Calculated properties

Compound, Symmetry, Case, Theory, Remark, E_form [eV per atom], expt.
Ni2IrCuAl2, "P-4m2, tetragonal", -, TPSS, doubtful: it includes the strain energy of another functional's geometry, 0.0, -
defect chalcopyrite mercury gallium telluride, -, -, MACE-MPA-0 (machine-learned potential), -, -0.3, -
ZrCo3B4, P63/m, -, PBE, -, -0.5, -
BAl2P2As, "Imm2, orthorhombic", -, PBEsol, -, -0.3, -
AuBeSb, P63mc, -, LAK, -, 0.1, -
Al3V3N8, "Pm, monoclinic", -, SevenNet-l3i5 (machine-learned potential), -, -0.9, -
WNbS3Te, "P-6m2, hexagonal", -, optB88-vdW, doubtful: it includes the strain energy of another functional's geometry, -0.8, -
BiTe, Fm-3m, -, SevenNet-l3i5 (machine-learned potential), -, -0.1, "BiTe (P-3m1): formation enthalpy = -34 kJ/mol (298 K, EMF of concentration cells)"
Y2Sc2GaN5, "C2/m, monoclinic", -, PET-OMAD-S (machine-learned potential), -, -1.5, -
PtAgCuAl, "F-43m, cubic", -, SevenNet-0 (machine-learned potential), -, -0.3, -
CoPtGeSi, "Pmn2_1, orthorhombic", -, r2SCAN, -, -0.4, -
NbTi3Si8, "Pmm2, orthorhombic", -, SCAN, doubtful: it includes the strain energy of another functional's geometry, -0.5, -
ZrMo2O8, P-3m1, -, r2SCAN, doubtful: it includes the strain energy of another functional's geometry, -2.6, -
Rb4TiSe4, "P-43m, cubic", -, r2SCAN, -, -1.4, -
PbHgSTe, "P4/mmm, tetragonal", -, SCAN, doubtful: it includes the strain energy of another functional's geometry, -0.2, -
SnBiF, P-6m2, -, PBEsol, -, -0.8, -
InGaSe3, "Cm, monoclinic", -, PBE, doubtful: it includes the strain energy of another functional's geometry, -0.4, -
Ta3FeAl2C, "Fd-3m, cubic", -, PBE, -, -0.5, -
CuCl2 (copper(II) chloride), "P2_1/c, monoclinic", -, PBE+D3(BJ), -, -0.5, CuCl2 (C2/m): formation enthalpy = -220.1 kJ/mol (298 K)
GaN (gallium nitride), "P6_3/mmc, hexagonal", -, LDA, -, -0.4, "GaN (P63mc): formation enthalpy = -160 kJ/mol, or -0.85 eV/atom"
MnFeGe, "P6_3/mmc, hexagonal", -, MACE-MPA-0 (machine-learned potential), -, -0.1, -
half-Heusler ZrCoSb, "F-43m, cubic", -, r2SCAN, -, -0.8, -
ordered Sc0.4In0.2Al0.4N, "R-3m, rhombohedral", -, PET-MAD-S 1.6 (machine-learned potential), -, -1.4, -
BN (boron nitride), "P-6m2, hexagonal", started as WC type, LDA, -, 0.9, BN (phase not stated): formation enthalpy = -254.4 kJ/mol (298 K)
Pb3HfZr2O9, "P4/mmm, tetragonal", -, SevenNet-l3i5 (machine-learned potential), -, -2.4, -
Pb3ZrTi2O9, "Pm, monoclinic", -, MACE-MPA-0+D3(BJ) (machine-learned potential), -, -2.5, -
Pb3SeTe2, P-3m1, -, MS2, doubtful: it includes the strain energy of another functional's geometry, -0.4, -
Al3B5Sb8, "P3m1, trigonal", -, PET-OMat-S (machine-learned potential), doubtful: it includes the strain energy of another functional's geometry, 0.5, -
Ta2Nb2TiC5, "Cm, monoclinic", -, r2SCAN, doubtful: it includes the strain energy of another functional's geometry, -0.8, -
Sn3Pb2Si, P3m1, -, MACE-MPA-0 (machine-learned potential), -, 0.2, -
ordered GaAs0.75Sb0.25, "Pmm2, orthorhombic", -, LAK, doubtful: it includes the strain energy of another functional's geometry, -0.4, -
In2NSb, "P3m1, trigonal", -, LDA, doubtful: it includes the strain energy of another functional's geometry, 0.2, -